DFT results

Within DFT-PBE, the (10-10) WN surface (P63mc, hexagonal) (film 7.6 angstroms in thickness) is found to have an electron work function of 4.33 eV. When WN (phase not stated) is measured, the work function is 5 eV (capacitor top electrode material). The (010) surface of HfTiO4 (P21/m) (7.7 Å film) was studied in DFT-PBEsol, where its E_vac − E_CBM equals 3.56 eV. The (110) surface of zinc-blende HgSe (F-43m) (4.3 Å film) was studied in DFT-HSE06, where its E_vac − E_CBM equals 3.93 eV. Within DFT-PBE, the (11-20) EuCa surface (P-6m2, hexagonal) (film 7.8 angstroms in thickness) is found to have a surface formation energy of 0.50 J/m². A neutral In vacancy defect in ordered InSb0.25P0.75 (P-43m, cubic) (32-atom host supercell, chemical potentials taken from the elemental phases) was studied in SevenNet-0 (machine-learned potential), where its defect formation enthalpy ΔHf equals 1.53 eV. the (100) Cd2HgSeTe2 surface (I-4m2, tetragonal) (film 6.9 angstroms in thickness) was studied in revPBE+D3, where its E_vac − E_VBM equals 5.11 eV. Within PET-OMat-S (machine-learned potential), TaNbP2 (C2) is found to have an average volume per atom of 16.0 Å3/atom. the (110) Li3As surface (Fm-3m, cubic) (film 19.5 angstroms in thickness) was studied in DFT-PBE, where its surface formation energy equals 0.65 J/m². ordered In0.5Ga0.5As (P3m1, trigonal) was studied in DFT-PBEsol, where its enthalpy of formation equals -0.22 eV atom⁻¹. A freestanding sheet of InTe (R3m, rhombohedral) (1-layer-thick film) was studied in PBE+D3(BJ), where its E_vac − E_VBM equals 5.46 eV. the (100) CuAu surface (Pmmn, orthorhombic) (film 8.4 angstroms in thickness) was studied in DFT-PBE (remark: doubtful: it includes the strain energy of another functional's geometry), where its surface formation energy equals 1.17 J/m². HfGeSi4N8 (I-4, tetragonal) was studied in GFN1-xTB (tight binding) (remark: doubtful: the cell is unstable against strain in DFT), where its bulk modulus B equals 172 GPa. the (110) ordered Rb0.5Na0.5Cl0.5I0.5 surface (P4mm, tetragonal) (film 12.9 angstroms in thickness) was studied in DFT-PBEsol (remark: doubtful: it includes the strain energy of another functional's geometry), where its surface formation energy equals 0.12 J/m². the (11-20) NbS surface (P-6m2, hexagonal) (film 9.8 angstroms in thickness) was studied in DFT-PBEsol, where its surface formation energy equals 1.53 J/m². Within DFT (LDA), the (11-20) PbGeCSi surface (R3m, rhombohedral) (film 3.8 angstroms in thickness) is found to have an E_vac − E_VBM of 4.93 eV. Within DFT-PBEsol, Al2GaCu2 (P3m1, trigonal) is found to have an average DOS within approximately ±0.2 eV of the Fermi level of 0.317 states/eV per atom. Within DFT-PBEsol, the (10-10) NbTa2N3 surface (P-62m, hexagonal) (film 13.5 angstroms in thickness) is found to have an average nearest-neighbor distance of 2.047 Å, a geometric slab thickness excluding atomic radii of 12.54 Å and a shortest nearest-neighbor distance of 1.962 Å. CoFe2Ni (P-6m2, hexagonal) was studied in DFT-PBEsol, where its magnetization M equals 1.78 μ_B/atom. Substitutional Fe on the Mo site in MoW2TaS8 (Pmm2, orthorhombic) (1-in-4 replacement) was studied in PBE+D3(BJ), where its average DOS within approximately ±0.4 eV of the Fermi level equals 0.313 states/eV per atom, its near-EF spin polarization equals 12.82 %, its total spin moment ms of the cell equals 1.112 μB and its highest spin magnetic moment among all atomic sites equals 0.804 μB. BN (P-6m2, hexagonal) was studied in r2SCAN+rVV10, where its average volume per atom equals 8.8 Å3/atom. Experimentally, BN (F-43m) has a volume of 5.91 Å³/atom (diffraction). Within PET-OMat-S (machine-learned potential), the (010) Al3Ni2Co surface (P21/m, monoclinic) (film 4.0 angstroms in thickness) is found to have a surface formation energy of 1.73 J/m². Within DFT-PBEsol, the (001) surface of CoSbS (P213) (5.8 Å film) is found to have an average nearest-neighbor distance of 2.251 Å, a geometric slab thickness excluding atomic radii of 3.974 Å and a shortest nearest-neighbor distance of 2.137 Å. Within DFT-PBE, the (110) surface of V2CrFe (P4/mmm) (6.0 Å film) (remark: doubtful) is found to have an average DOS within approximately ±0.2 eV of the Fermi level of 1.339 states/eV per atom. Sc3InAlN5 (Cm) was studied in DFT-PBEsol, where its enthalpy of formation equals -1.41 eV atom⁻¹.